We ran HSE12s on V3PtN (space group Pm-3m) and found that its N(E) within ~0.2 eV of E_F is 0.753 states/eV per atom, its elastic stiffness c11 is 110.5 GPa, its elastic stiffness c12 is 326.0 GPa and its elastic stiffness c44 is 73.38 GPa.
We ran HSE06 on zinc-blende gallium nitride (space group F-43m) (uniaxially strained by +3% along [111], zero transverse strain) and found that its calculated smallest direct gap is 2.698 eV. In the lab, unstrained GaN (zincblende, F-43m) shows a band gap of 3.3 eV (low temperature).
We ran BLYP+D3 on POCl (space group P4/nmm) and found that its E_form is -0.6 eV/atom.
We ran PBEsol on BaZrP2O8 (space group P-3m1) and found that its E_form is -2.9 eV/atom.
We ran HSE06 on InGa2P3 (space group P3m1) (-1.6% biaxial strain in the (0001) plane) and found that its calculated smallest direct gap is 1.946 eV.
We ran MACE-MPA-0 (machine-learned potential) on PtSi2 (space group Fm-3m) and found that its lowest zone-center optical phonon frequency (negative if imaginary) is 190.3 1/cm.
We ran HSE06+D3(BJ) on HfSnPtS6 (space group P3m1) and found that its E_form is -1.0 eV/atom.
When LiGaTe2 (space group P3m1) is calculated with r2SCAN+rVV10 (remark: without LO-TO splitting), the maximum zone-center phonon frequency (no LO-TO splitting) is 446 1/cm. Experimentally, LiGaTe2 (I-42d) has a highest zone-centre phonon of 340 cm⁻¹ (Raman and infrared spectra).
When V3Cr4W5 (space group Imm2) is calculated with SevenNet-0 (machine-learned potential), the E_form is -0.2 eV/atom.
When In2Al2N3Sb (space group C2) is calculated with PBEsol, the calculated band-gap energy is 0.0 eV.
We ran r²SCAN on Y6MoO12 (space group R-3) (+4.5% shear deformation between [11-20] and [1-100]) and found that its calculated band-gap energy is 2.6 eV.
When Mg2STe (space group I-42d) is calculated with GW (G0W0@r2SCAN), the calculated smallest direct gap is 4.136 eV.
We ran PET-OMat-S (machine-learned potential) on Ga7P3As2Sb2 (space group R3m) and found that its E_form is -0.3 eV/atom.
When Cu2In2Sb (space group P-3m1) is calculated with r2SCAN+rVV10, the N(E) within ~0.2 eV of E_F is 0.394 states/eV per atom.
We ran PBEsol on NiMgGa (space group Amm2) and found that its E_form is -0.3 eV/atom.
When aluminum chloride (AlCl3) (space group R-3) is calculated with CHGNet 0.3.0+D3(BJ) (machine-learned potential), the volume per atom is 22 Å³/atom. As measured, AlCl3 (C2/m) has a volume of 22.09 Å³/atom (diffraction).
We ran PET-OMAD-S (machine-learned potential) on HfTiAg (space group P4/nmm) and found that its lowest zone-center optical phonon frequency (negative if imaginary) is 71.90 1/cm.
When Ta4Zr3TiSi4 (space group C2/m) is calculated with HSE06, the calculated band-gap energy is 0.0 eV.
We ran HSE06 on Mg2LiTlSe4 (space group Cm) and found that its calculated smallest direct gap is 1.372 eV.
When Ti4GaO2S (space group P-6m2) is calculated with PBEsol, the bulk modulus B is 178 GPa.
We ran r²SCAN on MgAgSe2O6 (space group C2/m) and found that its E_form is -1.1 eV/atom.
We ran PET-OMAD-S (machine-learned potential) on 2H-silver and found that its volume per atom is 17 Å³/atom. In the lab, it shows a volume of 17.81 Å³/atom (diffraction).
When copper indium sulfide (CuInS2) (space group R3m) is calculated with PBEsol, the bulk modulus B is 71 GPa. In the lab, CuInS2 (I-42d) shows a bulk modulus of 75 GPa.
When Li2InGaSe4 (space group I-4) (under an applied pressure of 8 GPa) is calculated with r²SCAN, the volume per atom is 21 Å³/atom.